Calculations on SrZrO$_{3}$ (space group Imma) (-0.8% biaxial strain in the (001) plane) with rigid-ion Morse (force field) yield an elastic strain energy of 1.674 meV/atom and an average in-plane stress (σ$_{xx}$ + σ$_{yy}$)/2 (tensile > 0) of -2.402 GPa.
With PBEsol, we obtain for TiSiO4 (space group C2) a d$_{min}$(O–first shell) of 1.612 angstrom and a longest O bond length in the first coordination shell of 1.801 angstrom.
With MACE-MPA-0+D3(BJ) (machine-learned potential), we obtain for K2Hg2BiSb (space group P-6m2) (remark: doubtful: it relaxed to a cell whose proportions differ from the given one's by over 8%) a bulk modulus K of 25 GPa.
Calculations on fluorite HfO$_{2}$ with GW (G₀W₀@PBE) yield a computed min. direct gap of 5.094 eV. In the lab, HfO2 (phase not stated) shows a smallest direct gap of 5.9 eV.
With PBEsol, we obtain for Fe$_{2}$O$_{3}$ (space group R-3c) (+3% biaxial strain in the (0001) plane, other dimensions held) a spin polarisation near the Fermi level of -92.43 %, a largest local spin magnetic moment μ$_{spin}$ of 0.954 Bohr magnetons and an average in-plane stress (σ$_{xx}$ + σ$_{yy}$)/2 (tensile > 0) of 16.31 GPa. As measured, unstrained Fe2O3 (α, R-3c) has an ordered moment of 4.9 μB (for Fe, 4.2 K).
With LDA, we obtain for SnSi3O8 (space group C2) (+1% uniaxial strain along [001], other dimensions held) an effective mass of electrons of 0.68 m₀.
Calculations on YScAlN$_{3}$ (space group Cm) with PBEsol yield an average volume per atom of 11.5 Å^3/atom.
With PET-OMat-S (machine-learned potential), we obtain for rock-salt RbH an average volume per atom of 27.7 Å^3/atom. When it is measured, the volume is 27.50 Å³/atom (diffraction).
Calculations on GaAlNP (space group P3m1) with PET-OMat-S (machine-learned potential) yield an arithmetic mean of the Voigt and Reuss shear moduli of 52.73 GPa, a VRH Young's modulus of 134.3 GPa, an elastic stiffness constant C$_{11}$ of 163.9 GPa, an elastic stiffness constant C$_{12}$ of 54.79 GPa, an elastic stiffness constant C$_{13}$ of 56.09 GPa and an elastic stiffness constant C$_{33}$ of 238.9 GPa.
With PBE, we obtain for Cd4Se3Te (space group P3m1) (+1.2% biaxial strain in the (0001) plane) a (0001) out-of-plane strain of -0.979 %.
With HSE06@PBE, we obtain for a 2D form of HfS$_{2}$ (-1.5% biaxial strain in its plane) an electron affinity χ of 4.78 eV.
Calculations on a freestanding sheet of aluminum trichloride (AlCl₃) (ε_biax = +2% in plane) with PBEsol (remark: without LO-TO splitting) yield a highest-frequency Γ mode without LO–TO splitting of 487 cm-1.
Calculations on Sc$_{2}$InN$_{3}$ (space group I4/mmm) with PBE yield a unit-cell parameter a of 3.236 angstrom, a cell parameter along the c axis of 13.83 angstrom, a mass per unit volume of 5.657 g/cm³, a mean nearest-neighbour distance of 2.238 angstrom, a d$_{min}$(In–first shell) of 2.288 angstrom and a longest In bond length in the first coordination shell of 2.377 angstrom.
Calculations on Cd$_{5}$SSe$_{2}$Te$_{2}$ (space group Imm2) with PBEsol yield an average volume per atom of 23.8 Å^3/atom.
Calculations on MgSn$_{3}$S$_{4}$ (space group Pmm2) (at 4.5 GPa) with rev-vdW-DF2 yield an average volume per atom of 21.6 Å^3/atom.
With MACE-MPA-0 (machine-learned potential), we obtain for EuGeN2 (space group P3m1) (-1.2% uniaxial strain along [1-100]) (remark: doubtful: it relaxed to a cell whose proportions differ from the given one's by over 8%) an elastic strain energy of 0.671 meV/atom and a longitudinal stress in uniaxial tension (+) or compression (−) of -1.163 GPa.
Calculations on Na$_{6}$PBi (space group P-6m2) with HSEsol yield a computed bandgap energy of 0.33 eV.
Calculations on Mg$_{3}$PdCu$_{8}$ (space group P-4m2) (+6.75% shear strain between [100] and [001]) with MACE-MPA-0 (machine-learned potential) yield an elastic strain energy of 10.26 meV/atom and a shear stress τ of 3.437 GPa.
With SevenNet-l3i5 (machine-learned potential), we obtain for Mg$_{2}$InGaO$_{5}$ (space group P6$_{3}$/mmc) a bulk modulus K of 134 GPa.
With HSEsol, we obtain for Cu2F3 (space group R-3c) (on the lattice of Ag2F3) a largest local spin magnetic moment μ$_{spin}$ of 0.423 Bohr magnetons.
With r2SCAN, we obtain for HfZrO$_{4}$ (space group I-4m2) a mass per unit volume of 6.550 g/cm³ and a mean nearest-neighbour distance of 2.062 angstrom.
With PBEsol, we obtain for Rh$_{3}$Co$_{3}$Al$_{2}$ (space group P-6m2) (remark: doubtful) an electronic density of states near the Fermi level (within about 0.2 eV) of 1.539 states/eV per atom.
Calculations on SnSi$_{2}$ (space group Fm-3m) with GFN1-xTB (tight binding) yield a structural energy difference relative to the Imm2 form of 700.7 meV/atom.
Calculations on CdSiN$_{2}$ (space group P-6m2) with HSE06 yield a computed bandgap energy of 0.00 eV.
With SevenNet-0+D3(BJ) (machine-learned potential), we obtain for GaYN2 (space group P3m1) (remark: doubtful: it relaxed to a cell whose proportions differ from the given one's by over 8%; without LO-TO splitting) a highest-frequency Γ mode without LO–TO splitting of 524 cm-1.
With LDA, we obtain for NiSe2 (space group Pa-3) an electronic density of states near the Fermi level (within about 0.4 eV) of 0.570 states/eV per atom.
With MACE-MPA-0 (machine-learned potential), we obtain for MoIrSe$_{2}$Te$_{2}$ (space group P2/m) a bulk modulus K of 96 GPa.
Calculations on a sheet of NbMoTe4 (+4% biaxial strain in its plane) with PBEsol yield an E$_{vac}$ − E$_{F}$ of 5.16 eV.
With PBE+D3(BJ), we obtain for Ga8Te3Se3S2 (space group Cm) (+4.5% uniaxial strain along [010], other dimensions held) an elastic strain energy of 12.23 meV/atom and a longitudinal stress in uniaxial tension (+) or compression (−) of 3.306 GPa.
With PET-OMAD-S+D3(BJ) (machine-learned potential), we obtain for Ge2SiN4 (space group Cc) an average volume per atom of 10.6 Å^3/atom.
With PBE+D3(BJ), we obtain for As2SeTe2 (space group R3m) (remark: without LO-TO splitting) a highest-frequency Γ mode without LO–TO splitting of 209 cm-1.
With PBE, we obtain for Zn2SSe (space group R3m) (at 3 GPa) an effective mass of electrons of 0.14 m₀.